Computed values

Ga₂InB₂Sb₅ [Cm, #8], neutral Cu interstitial (Cuᵢ), supercell of 30 atoms | hybrid DFT (HSE06) | electronic DOS in a window of about ±0.4 eV centered on the Fermi energy 0.140 states/eV per atom
MgO [P63mc] | BEEF-vdW | volume 12.3 Å^3/atom; vs experiment: MgO (Fm-3m): volume 9.34 Å³/atom (diffraction)
Cu₄AuPd₂ [Cmcm, #63] | MS-B86bl (remark: doubtful: it includes the strain energy of another functional's geometry) | mixing energy relative to Au₃Cu₄ and Pd₃Cu₄ in the I4/mmm structure -29.32 meV atom⁻¹
Al₃Ag(101) surface [P4/nmm, #129], thickness t = 11.3 Å | r²SCAN+SOC (remark: doubtful: it includes the strain energy of another functional's geometry) | surface formation energy 0.90 J m⁻²
triclinic cupric tungstate [P1̄, #2] | hybrid DFT (HSE06) (remark: not the ground state) | magnetization M 0.17 μB/atom
PBr5 [Pbcm], neutral Br vacancy (site 1 of 4), 48-atom cell, Br-rich | TM (remark: doubtful: it includes the strain energy of another functional's geometry) | formation energy E_f 1.73 eV
VMn₂S₄(001) surface [C2/m, #12], thickness t = 5.2 Å | PBEsol+DMFT | largest screened d-shell local moment in the paramagnetic phase 2.522 μ_B | maximum instantaneous local moment of a d shell 2.977 μ_B
VTi₂Zr₂C₅ [R3̄m, #166], substitutional B impurity at the C site (B(C)) (next to 3 Ti and 3 Zr), 1 of 20 replaced | hybrid DFT (HSE06) | electronic DOS in a window of about ±0.4 eV centered on the Fermi energy 0.189 states/eV per atom
BaSiGe [P2₁3, #198] | DFT (r2SCAN) | formation enthalpy -0.50 eV/atom
Al₆CuPt₃(112̄0) surface [P3m1, #156], thickness t = 8.4 Å | HSE03 | calculated E_gap 0.00 eV
NbCs₂SeCl₅ [I4mm, #107] | GAM | B0 12 GPa
Hf2Ge [I4/mcm], Pd substituting for Ge, 12.5% Pd | MS0 (remark: doubtful: the cell isn't fully relaxed) | electronic DOS in a window of about ±0.4 eV centered on the Fermi energy 0.608 states/eV per atom